First-principles data

Within GGA-PBE, α-lithium aluminium oxide (No. 166) is found to have a calculated VBM–CBM gap of 6.44 eV. NbTiMo2 (No. 65) was studied in GGA-PBEsol, where its calculated VBM–CBM gap equals 0.00 eV. Within PBE+D3, zinc-blende GaAs (F-43m) is found to have a cell volume per atom of 23.8 Å^3/atom. In experiments on GaAs (F-43m), the volume is 22.59 Å³/atom (diffraction). barium metaantimonate (No. 162) was studied in GGA-PBE, where its calculated direct band gap equals 3.019 eV. Within GGA-PBEsol, TaMo (P4/nmm) is found to have a bulk resistivity × MFP, basal plane of 6.853 10⁻¹⁶ Ω m² and a ρλ along the c-axis of 7.969 10⁻¹⁶ Ω m². alpha-potassium acid fluoride (No. 140) (at 4 GPa) was studied in PET-OMAD-S (machine-learned potential) (remark: without LO-TO splitting), where its ω_max(Γ) equals 1718 cm⁻¹. When KHF2 (I4/mcm) at ambient pressure is measured, the highest zone-centre phonon is 1450 cm⁻¹ (infrared absorption between 90 and 293 K). 2H-stannic sulfide (No. 164) (-0.5% biaxial strain in the (0001) plane) was studied in PET-OMat-S+D3(BJ) (machine-learned potential) (remark: without LO-TO splitting), where its ω_max(Γ) equals 340 cm⁻¹. As measured, unstrained SnS2 (P-3m1) has a highest zone-centre phonon of 339 cm⁻¹ (single crystal, room-temperature far-infrared reflectivity). aluminium orthophosphate (No. 82) was studied in GGA-PBEsol, where its cell volume per atom equals 15.6 Å^3/atom. In experiments on AlPO4 (P3121), the volume is 12.89 Å³/atom (diffraction). cubic boron monoarsenide (at 7.5 GPa) was studied in GFN1-xTB (tight binding), where its cell volume per atom equals 12.5 Å^3/atom. When BAs (F-43m) at ambient pressure is measured, the volume is 13.63 Å³/atom (diffraction). La3LuS4 (No. 221) was studied in GGA-PBE, where its density of states within about 0.4 eV of the Fermi energy equals 0.479 states/eV per atom and its formation energy referenced to the Fm-3m phases of LaS and LuS equals 72.79 meV atom⁻¹. dirubidium telluride (No. 225) (on the lattice of Rb2Se) was studied in PBE0@PBE, where its calculated direct band gap equals 4.220 eV. Within r2SCAN meta-GGA, LaAlSi (No. 187) is found to have a heat of formation of -0.74 eV/atom. Within GGA-PBEsol, Lu2VPO8 (No. 119) is found to have a theoretical density of 6.400 g/cm³, a mean NN distance of 1.733 Å, a lattice constant a of 6.919 Å, a length of lattice vector c of 6.068 Å, an average nearest-neighbor distance around P (CN = 4) of 1.554 Å and an average nearest-neighbor distance around V (CN = 4) of 1.703 Å. Within GGA-PBEsol, hexagonal nickel sulphide is found to have a room-temperature resistivity of 40.8 micro-ohm cm. Within GGA-PBEsol, LaRuC (No. 129) (remark: without LO-TO splitting) is found to have an ω_max(Γ) of 489 cm⁻¹. ZB indium monophosphide (at 6 GPa) was studied in GGA-PBEsol, where its calculated VBM–CBM gap equals 0.97 eV. In the lab, InP (F-43m) at ambient pressure shows a band gap of 1.42 eV.